Simulation summary

Q: What does GLLB-SC give for ordered Mg0.5Zn0.5O (#160) (-2% biaxial strain in the (0001) plane) (remark: doubtful)?
A: The hole effective mass m_h* harmonically averaged over directions is 1.016 m_0.

Task: estimate the LDA result for ordered Cs0.5K0.5Br (#225).
Answer: bulk modulus 22 GPa

Task: estimate the HSE06 result for CdHg2Zn2Se5 (#119) (-2% biaxial strain in the (001) plane).
Answer: computed E_g^dir 0.923 eV

Q: What does PBEsol give for Y3SbBi2 (#164)?
A: The electronic density of states near the Fermi level (within about 0.2 eV) is 0.156 states/eV per atom.

Q: What does TM give for HfIr2In (#225)?
A: The ΔE_f is -0.6 eV/atom.

Task: estimate the LDA result for Mg2NiZn (#225).
Answer: electronic density of states near the Fermi level (within about 0.2 eV) 0.365 states/eV per atom and average electron speed at the Fermi level 8.832 10⁵ m/s

Task: estimate the r²SCAN result for Y3IrNi2Al3 (#189).
Answer: ab-plane electron-phonon resistivity at 300 K 90.57 μΩ·cm, ρ_c (phonon-limited, 300 K) 30.26 μΩ·cm, electron-phonon coupling parameter 0.579 and electronic mean free path ℓ at 300 K 3.065 nm

Q: What does SevenNet-l3i5 (machine-learned potential) give for SrYZn2Ga2 (#164)?
A: The V/N is 23 Å³ per atom.

Task: estimate the LDA result for IrRh7 (Fm-3m).
Answer: electronic density of states near the Fermi level (within about 0.2 eV) 1.290 states/eV per atom

Task: estimate the r²SCAN result for Cu5In (#12) (-1.5% biaxial strain in the (001) plane).
Answer: electronic density of states near the Fermi level (within about 0.2 eV) 0.295 states/eV per atom, strain energy E_s 4.829 meV atom⁻¹ and mean in-plane stress σ_∥ (positive = tensile) -4.033 GPa

Task: estimate the LDA result for TlClBr2 (#1) (remark: doubtful: it includes the strain energy of another functional's geometry).
Answer: ΔE_f -0.8 eV/atom

Task: estimate the PBEsol result for K2ScSbTe3S (#6) (+1.2% uniaxial strain along [001]).
Answer: V/N 31 Å³ per atom

Task: estimate the r2SCAN+SOC result for Sc3InAl2N6 (P3m1).
Answer: computed band-gap energy 0.9 eV

Task: estimate the HSE12 result for ZnTe (#166).
Answer: computed E_g^dir 1.992 eV
When ZnTe (F-43m) is measured, the band gap is 2.39 eV (2 K).

Q: What does PBEsol give for MgCd5S6 (Cm) (-3.6% biaxial strain in the (010) plane, other dimensions held)?
A: The strain energy E_s is 28.52 meV atom⁻¹ and the mean in-plane stress σ_∥ (positive = tensile) is -5.579 GPa.

Q: What does HSE06 give for Pt4AlGa3 (Im-3m)?
A: The computed band-gap energy is 0.0 eV.